Calculated properties

PBEsol+D3(BJ) gives Ga4As3Sb (I-42m, #121) a cell volume per atom of 23.6 Å^3/atom.
r²SCAN predicts that CsRb2KS2 (P-4m2) (+3.6% uniaxial strain along [100]) has a strain energy per atom of 2.619 meV/atom and a tension-positive uniaxial stress of 0.598 GPa.
SevenNet-l3i5 (machine-learned potential) predicts that magnesium orthosilicate (Mg2SiO4) (Cmc21, #36) has a cell volume per atom of 9.0 Å^3/atom. Measurements on Mg2SiO4 (Pnma) find a volume of 10.37 Å³/atom (295 K, diffraction).
r²SCAN predicts that InGa4As2Sb3 (Imm2) (-1% biaxial strain in the (001) plane) (remark: without LO-TO splitting) has a highest-frequency Γ mode without LO–TO splitting of 253 1/cm.
r²SCAN predicts that Ti3AlC (Pm-3m) has a cell volume per atom of 14.5 Å^3/atom.
LDA predicts that CaMgBiI (R-3m, #166) has an electron band mass of 0.33 m_0.
HSEsol gives Ta2V2GeSi (P4mm, #99) a mean density of states in a window of roughly ±0.2 eV centred on EF of 0.373 states/eV per atom.
HSE gives Ti4CN2 (I-4m2) a mean density of states in a window of roughly ±0.2 eV centred on EF of 0.512 states/eV per atom.
LDA gives Ti3NbN (Pm-3m) a mean density of states in a window of roughly ±0.4 eV centred on EF of 0.719 states/eV per atom.
optB86b-vdW gives LuAl (Pm-3m, #221) (ε_[001] = +0.8%, uniaxial) a cell volume per atom of 21.2 Å^3/atom.
r²SCAN predicts that beta-cristobalite silica (I-42d, #122) ((100) biaxial strain, ε = +3%) (remark: doubtful) has an εzz (z normal to the (100) plane) of 1.164 %.
HSE predicts that BaSnS2 (Pm, #6) has a cell volume per atom of 28.3 Å^3/atom. Experimentally, BaSnS2 (P21/c) has a volume of 28.57 Å³/atom (diffraction).
r²SCAN predicts that LiBiOSe (P4/nmm, #129) ((001) biaxial strain, ε = -2.25%) has a cell volume per atom of 17.3 Å^3/atom.
MACE-MPA-0 (machine-learned potential) predicts that TiVW (P4/nmm, #129) has a frequency of the lowest Γ-point optical mode (negative values denote imaginary frequencies) of 62.91 1/cm.
SevenNet-l3i5 (machine-learned potential) gives Rb2AgF5 (P4/mmm, #123) (remark: without LO-TO splitting) a highest-frequency Γ mode without LO–TO splitting of 458 1/cm.
r²SCAN gives LaCuZnAl2 (I-4m2, #119) a ΔEf of -0.42 eV/atom.
r2SCAN+D3(BJ)-ATM predicts that RbLi2YCl6 (R-3) (at 2 GPa) has a calculated VBM–CBM gap of 5.75 eV.
GGA-PBEsol gives BeCdSe2 (Cm, #8) ((010)-plane biaxial strain: -2.25%, cell clamped out of plane) a frequency of the lowest Γ-point optical mode (negative values denote imaginary frequencies) of 33.50 1/cm, a mean electronic dielectric constant ε∞ of 7.017 and a directionally averaged long-wavelength refractive index of 2.649.
r²SCAN gives MnNi2 (C2/m, #12) (remark: not the ground state) a ΔEf of -0.19 eV/atom.
MACE-MPA-0 (machine-learned potential) predicts that TaNbFe (Imma, #74) has a cell volume per atom of 16.0 Å^3/atom.
r²SCAN predicts that GaIn3P3Sb (Cm, #8) has a mass per unit volume of 4.930 g cm⁻³, a mean distance to the closest neighbouring atom of 2.537 Å, a unit-cell edge length a of 15.63 Å, a cell length b of 4.201 Å, a c lattice constant of 7.278 Å and a β (conventional cell) of 117.6 degrees.
RPA@r2SCAN gives Cd2SiGeP4 (I-4, #82) a ΔEf of -0.21 eV/atom.
PBEsol+D3(BJ) predicts that BaSrAu2P2 (P-3m1, #164) has a cell volume per atom of 22.8 Å^3/atom.
GFN1-xTB (tight binding) predicts that aluminum arsenide (AlAs) (ε_[110] = -1.5%, uniaxial) has a cell volume per atom of 21.6 Å^3/atom. As measured, unstrained AlAs (F-43m) has a volume of 22.67 Å³/atom (diffraction).
GGA-PBEsol predicts that YTiCu2 (P4/mmm, #123) has a net spin moment of 0.15 Bohr magnetons per atom.
HSE12s gives Zr2V3Cr (R-3m, #166) a mean density of states in a window of roughly ±0.2 eV centred on EF of 0.632 states/eV per atom.
LDA predicts that TiZrNi (I4mm, #107) has a mean density of states in a window of roughly ±0.2 eV centred on EF of 1.177 states/eV per atom and a mean magnitude of the group velocity on the Fermi surface of 2.320 10⁵ m/s.
vdW-DF2 gives calcium peroxide (CaO2) (Immm, #71) a frequency of the lowest Γ-point optical mode (negative values denote imaginary frequencies) of 217.9 1/cm.
GGA-PBEsol gives AgCu (Pm-3m) (remark: without LO-TO splitting) a highest-frequency Γ mode without LO–TO splitting of 200 1/cm.
GGA-PBEsol predicts that CsAgO2 (C2/c, #15) has a cell volume per atom of 24.0 Å^3/atom.
MACE-MPA-0 (machine-learned potential) gives ZnPd5As (P4/mmm, #123) an isotropic shear modulus μ (Hill approximation) of 53.65 GPa, a Hill Young's modulus EH of 142.5 GPa, an elastic stiffness constant C11 of 190.0 GPa, an elastic stiffness constant C12 of 108.1 GPa, an elastic stiffness constant C13 of 113.6 GPa and an elastic stiffness constant C33 of 193.3 GPa.
PET-OMat-S (machine-learned potential) predicts that CaNi2Si (R-3m, #166) has an isotropic shear modulus μ (Hill approximation) of 36.13 GPa, a Hill Young's modulus EH of 94.07 GPa, an elastic stiffness constant C11 of 198.7 GPa, an elastic stiffness constant C12 of 79.20 GPa, an elastic stiffness constant C13 of 31.40 GPa and an elastic stiffness constant C33 of 96.04 GPa.